First-principles data

1. KBa4Sr3Bi3Te3 [R3]: HSE06 computed minimum vertical gap between the valence and conduction bands 1.77 eV, computed energy gap including spin-orbit interaction 1.30 eV
2. MgLi5NaTe4 [Pmmn]: HSE06 computed minimum vertical gap between the valence and conduction bands 3.37 eV
3. KBa5Po(BO3)3 [Iba2]: HSE06 computed minimum vertical gap between the valence and conduction bands 1.56 eV, computed energy gap including spin-orbit interaction 1.44 eV, density 5.11 g/cm^3, decomposition energy (negative if stable) 43 meV per atom
4. Mg2NBr [Pna21]: HSE06 computed minimum vertical gap between the valence and conduction bands 3.19 eV, computed energy gap including spin-orbit interaction 3.16 eV
5. ordered Mg0.5Zn0.5O [Cmmm]: SCAN computed minimum vertical gap between the valence and conduction bands 2.54 eV; vs measured: Mg0.5Zn0.5O (alloy, P63mc): band gap = 4.5 eV (film)
6. In2GaN3 [Cmc21]: r²SCANh computed minimum vertical gap between the valence and conduction bands 1.28 eV, density 6.80 g/cm^3, decomposition energy (negative if stable) 13 meV per atom
7. Pt3Ni5O12 [R-3]: r2SCAN computed minimum vertical gap between the valence and conduction bands 0.77 eV
8. barium orthotitanate [I4/mmm]: HSE06 computed minimum vertical gap between the valence and conduction bands 3.51 eV, computed energy gap including spin-orbit interaction 3.32 eV, density 6.04 g/cm^3, decomposition energy (negative if stable) 37 meV per atom; vs measured: Ba2TiO4 (P21/c): density = 5.3 g/cm³ (pycnometric)